Simulation summary

- ytterbium hafnium oxide Yb4Hf3O12 in P-1: r²SCAN formation enthalpy -3.7 eV/atom
- Cs4InCl5 in I4: r2SCAN+rVV10 formation enthalpy -2.0 eV/atom
- urea phase I (CH4ON2): r2SCAN+rVV10 formation enthalpy -0.6 eV/atom; vs expt.: formation enthalpy -333.4 kJ/mol (298.15 K, oxygen-bomb combustion calorimetry)
- Fr2Mn3Cl8 in C2/m: r2SCAN+U+rVV10 formation enthalpy -1.8 eV/atom
- Sc2Zr3Ge4 in P21/c: r²SCAN formation enthalpy -0.9 eV/atom
- ErCl3 in C2/m: r2SCAN+rVV10 formation enthalpy -2.7 eV/atom; vs expt.: formation enthalpy -229.07 kcal/mol, or -2.4834 eV/atom (298 K, solution calorimetry)
- lanthanum copper phosphide LaCuP in P63/mmc: r²SCAN formation enthalpy -1.1 eV/atom
- barium palladium protactinium oxide Ba2PdPaO6 in P4/mmm: r²SCAN formation enthalpy -2.8 eV/atom
- NbV3C2 in Imma: r²SCAN formation enthalpy -0.5 eV/atom
- Ba2CuAgAs2 in P-6m2: r2SCAN+rVV10 formation enthalpy -0.9 eV/atom
- PbCdIn2I6 in R3: r2SCAN+rVV10 formation enthalpy -0.6 eV/atom
- SrPdCuSn2 intermetallic in I-4m2: r²SCAN formation enthalpy -0.5 eV/atom
- barium silver nitride Ba5Ag2N in Fmmm: r2SCAN+rVV10 formation enthalpy -0.3 eV/atom
- orthorhombic Cr2B: r²SCAN formation enthalpy -0.2 eV/atom
- Mg4Rh3Pt intermetallic in I4/mmm: r²SCAN formation enthalpy -0.6 eV/atom
- sodium manganese fluoride Na2MnF5 in P21/c: r2SCAN+U formation enthalpy -2.9 eV/atom
- HfZr3N in Pm-3m: r²SCAN formation enthalpy -0.8 eV/atom
- Ho5Pd2In4 in Pbam: r²SCAN formation enthalpy -0.8 eV/atom
- HfCoZn3 intermetallic in P21/m: r²SCAN formation enthalpy -0.2 eV/atom
- LaSc2Mg in P4mm: r²SCAN formation enthalpy 0.0 eV/atom
- hafnium titanium nickel antimonide Hf3Ti3NiSb2 in P-62m: r²SCAN formation enthalpy -0.5 eV/atom
- CaNiSn intermetallic in Pnma: r²SCAN formation enthalpy -0.5 eV/atom
- sodium cobalt oxide Na3CoO4 in Fmm2: r2SCAN+U formation enthalpy -1.3 eV/atom
- rubidium gold selenide RbAuSe3 in C2/c: r2SCAN+rVV10 formation enthalpy -0.5 eV/atom